compound & space group & case & theory & remark & result & experiment \\
\hline
CsSrH$_{2}$F & P4/mmm & under 0.5 GPa & HSE & - & calculated direct band gap 3.763 eV & - \\
Ga2Al2PAs3 & Fmm2 & -1.5% biaxial strain in the (001) plane & r²SCAN & - & longest P–X distance (X = first-shell neighbor) 2.369 Å; out-of-plane strain normal to (001) 1.348 % & - \\
W$_{2}$MoS$_{6}$ & Cm & ε$_{biax}$ = +1.2% in the (001) plane & PET-OMat-S+D3(BJ) (machine-learned potential) & - & softest optical mode frequency at q = 0 (negative if unstable) 109.6 cm⁻¹ & - \\
LaPtAu$_{2}$ & I4/mmm & - & vdW-DF-C09 & - & enthalpy of formation -0.65 eV atom⁻¹ & - \\
Y2In2Se5S & Cm & - & PET-OMAD-S+D3(BJ) (machine-learned potential) & without LO-TO splitting & top zone-centre optical mode 291 cm⁻¹ & - \\
WPtNi & P4/nmm & - & HSE & - & enthalpy of formation -0.16 eV atom⁻¹ & - \\
AlAsO4 & F-43m & - & r²SCAN-L & doubtful & orientationally averaged effective hole mass (harmonic average) 1.873 mₑ & - \\
Ca$_{4}$Au$_{4}$BiSb$_{3}$ & P-43m & using the Sr$_{4}$Au$_{4}$BiSb$_{3}$ cell parameters & GGA-PBEsol & - & average DOS within approximately ±0.4 eV of the Fermi level 0.131 states/eV per atom & - \\
Cu3Au-type TiPt$_{3}$ & - & - & HSE & - & softest optical mode frequency at q = 0 (negative if unstable) 101.7 cm⁻¹ & - \\
FrLiHgS$_{2}$ & I-4m2 & shear strain of +2.25% between the [110] and [001] directions & r²SCAN+D3(BJ) & - & softest optical mode frequency at q = 0 (negative if unstable) 41.68 cm⁻¹; orientationally averaged electronic relative permittivity ε$_{r}$,∞ 5.206; directionally averaged long-wavelength refractive index 2.282 & - \\
CuAu-ordered AlGaN$_{2}$ & P-4m2 & - & r²SCAN & - & modulus of rigidity (Hill average) 117.3 GPa; Young's modulus E in the Hill approximation 294.7 GPa; maximum zone-centre phonon frequency ω$_{max}$ of the modelled cell 721.3 cm⁻¹; GaN–AlN mixing energy (F-43m endmembers as reference) 0.868 meV per atom; Voigt-Reuss-Hill Poisson ratio ν$_{VRH}$ 0.257; polycrystalline longitudinal sound velocity 8.688 km/s & - \\
HfTiSn & I4mm & - & PET-OMat-S (machine-learned potential) & - & enthalpy of formation -0.30 eV atom⁻¹ & - \\
TaZrMn$_{4}$ & F-43m & using the HfZrMn$_{4}$ cell parameters & LDA & - & net spin moment 0.40 Bohr magnetons per atom & - \\
beta-SrBr$_{2}$ & Fm-3m & - & r²SCAN & - & atomic volume 33.9 Å³/atom & SrBr2 (P4/n): volume 32.22 Å³/atom (diffraction) \\
Cs$_{3}$RbS$_{2}$ & P-4m2 & - & GGA-PBEsol & - & total (electronic + ionic) dielectric constant 7.0 & - \\
TaSbO$_{5}$ & P4/nmm & - & mBJ & - & calculated direct band gap 4.390 eV & - \\